{"formula": "hexagonal MoSSe", "sg": "P63mc, #186", "xc": "HSE06@PBE", "calculated electronic band gap [eV]": 1.1, "lab value": "MoSSe (P3m1): optical gap 1.68 eV (film, 1 layer, photoluminescence)"}
{"formula": "orthorhombic In3GaPAs3", "sg": "Pmm2, #25", "case": "neutral antisite As on the In sublattice (site 1 of 3), 32-atom cell, from the pure elements", "xc": "LAK", "remark": "doubtful: it includes the strain energy of another functional's geometry", "defect formation energy [eV]": 2.4}